First-principles data

[DFT-r2SCAN] Sr2LaInTe4 (space group P2/m), neutral In-on-Te antisite (next to 2 In, 1 La and 3 Sr), supercell of 32 atoms: calculated widest DOS gap near the Fermi level EF = 0.541 eV, calculated occupied-unoccupied gap = 0.000 eV
[r2SCAN+rVV10+SOC] Hf2Ni (space group I4/mcm), Cu incorporated on the Ni sublattice, dopant: Cu, 12.5% (remark: doubtful: the average over energy may be far from the value at the Fermi level itself, and can even change the other way): density of states within about 0.4 eV of the Fermi energy = 1.000 states/eV per atom
[HLE17] pyrite PdN2 (space group Pa-3), (110) slab, 5.1-Å-thick slab: workfunction = 5.93 eV
[DFT (LDA)] Sn2ZnO3 (space group Pmmn): formation energy from the elements = -1.30 eV/atom
[DFT-PBEsol] Sr3NBi (space group P63/mmc): V/N = 28.6 Å3/atom
[DFT-PBEsol] In3Se2S2 (space group C2/m), (110) slab, 3.7-Å-thick slab: density of states within about 0.2 eV of the Fermi energy = 0.650 states/eV per atom
[MEAM (force field)] Pt3Cu (space group R-3m): V/N = 14.4 Å3/atom
[SOGGA] CaCu2Al (space group R-3m): density of states within about 0.2 eV of the Fermi energy = 0.442 states/eV per atom, average Fermi velocity = 7.370 10⁵ m/s
[DFT-r2SCAN] YSc8 (space group I4/mmm), (110) surface, 6.9 Å film: workfunction = 2.87 eV
[DFT-r2SCAN] MnPd2Ga (space group I4/mmm): unit-cell parameter a = 4.032 Å, c = 7.155 Å
[DFT-r2SCAN] CaMgGe (space group P4/nmm), As substituting for Ge, 1 in 8: unit-cell parameter a = 4.392 Å, c = 7.315 Å, avg. dopant–NN distance (9 neighbors) = 3.042 Å, volume change per atom = -0.304 %
[DFT (LDA)] Ir2CoAl (space group P3m1), (11-20) slab, 4.1-Å-thick slab: workfunction = 4.51 eV
[DFT-PBEsol] Fe4GaAl5 (space group P4/mmm), (110) slab, 8.2-Å-thick slab: workfunction = 4.53 eV
[DFT-HSE06] La4Cu4S7O (space group R3m): onset energy of strong light absorption (abs. coeff. 10/μm) = 2.835 eV, reflectance (589 nm) = 20.38 %, index of refraction at 589 nm = 2.646, k at 589 nm = 0.000, index of refraction at 193 nm = 2.092, k at 193 nm = 1.273
[DFT-r2SCAN] BaPtPdAl2 (space group Cmme): density of states within about 0.4 eV of the Fermi energy = 0.550 states/eV per atom
[DFT-r2SCAN] Sr6TaO8 (space group Fm-3m), Ca incorporated on the Sr sublattice, 1 out of 12: substitution energy E_sub = -0.14 eV
[DFT-r2SCAN] In3Ga2P2Sb3 (space group C2): unit-cell parameter a = 13.65 Å, b = 6.131 Å, c = 9.608 Å
[DFT-HSE06] Hf2RuZn (space group P4/mmm) (remark: doubtful: it includes the strain energy of another functional's geometry): formation energy from the elements = -0.57 eV/atom
[DFT (LDA)] Nb2MoTe6 (space group C2/m), sheet, 2 layers: density of states within about 0.2 eV of the Fermi energy = 0.384 states/eV per atom
[DFT-r2SCAN] LiVSi2O6 pyroxene: unit-cell parameter a = 9.649 Å, b = 8.760 Å, c = 5.286 Å, ρ = 3.337 g/cm^3, average nearest-neighbour interatomic distance = 1.693 Å, β angle of the conventional unit cell = 110.6 ° [lab value: a = 9.657, b = 8.623, c = 5.287 Å (powder, 295 K, X-ray diffraction, on the paper's own axes)]
[DFT-PBEsol] PbSe2 (space group I4/mcm), C incorporated on the Se sublattice, dopant: C, 6.25% (remark: doubtful: the moment doesn't fit the electron count, so bands are partly filled on this k-mesh): total magnetization of the cell = 0.513 Bohr magnetons, maximum spin magnetic moment on a single atom = 0.120 Bohr magnetons
[DFT-HSE06] In4GaAs5 (space group I-4), (100) surface, 19.0 Å film: calculated direct gap Eg,dir = 1.229 eV [lab value: Ga0.2In0.8As (alloy, F-43m): band gap = 0.51 eV (film, 300 K, direct, epitaxial single crystal on (100) GaAs, n = 1e17 to 1e18 cm-3, electroreflectance)]
[DFT-PBEsol] Pd8Si2P (space group C2/m), (110) slab, 3.9-Å-thick slab: surface energy σ = 1.71 J m⁻²
[DFT-HSE06] Pt3Zn2 (space group R-3m), (10-11) surface, 4.8 Å film: calculated band gap Eg = 0.00 eV
[DFT-PBEsol] CsRbBi2O5 (space group P1): average distance from Rb to its 4 nearest neighbors = 2.880 Å
[DFT-r2SCAN] LaY3PtCu3 (space group Pmm2): vt (polycrystal) = 1.670 km s⁻¹, elastic Debye temperature θD = 198.3 K
[r2SCAN+D3(BJ)] In7GaSe7S (space group Pm), neutral Se vacancy (site 2 of 7), 32-atom cell: calculated widest DOS gap near the Fermi level EF = 0.598 eV, calculated occupied-unoccupied gap = 0.598 eV
[HISS] CaAgF3 (space group R3c), (11-20) slab, 5.9-Å-thick slab: ionisation energy = 7.60 eV
[DFT-r2SCAN] Pd3AgCu2 (space group P-3m1), (10-10) surface, 4.7 Å film: density of states within about 0.2 eV of the Fermi energy = 0.686 states/eV per atom
[PET-OMat-S (machine-learned potential)] Sr2GeAsSb (space group P-1): Hill-averaged shear modulus GH = 9.36 GPa, Young's modulus E in the Hill approximation = 25.30 GPa, Voigt-Reuss-Hill Poisson ratio ν_VRH = 0.352, longitudinal sound velocity vl (polycrystalline) = 3.007 km s⁻¹, vt (polycrystal) = 1.437 km s⁻¹, elastic Debye temperature θD = 150.7 K
[HSE06@PBE] SiGe (space group C2/m): calculated band gap Eg = 1.04 eV [lab value: Si0.5Ge0.5 (alloy, amorphous): optical gap = 1.43 eV (film, hydrogenated a-Si,Ge:H, about 50 at.% Ge, magnetron sputtered, Tauc plot)]
[DFT (LDA)] InGa4P3As2 (space group I-4m2): calculated widest DOS gap near the Fermi level EF = 0.574 eV, calculated occupied-unoccupied gap = 0.574 eV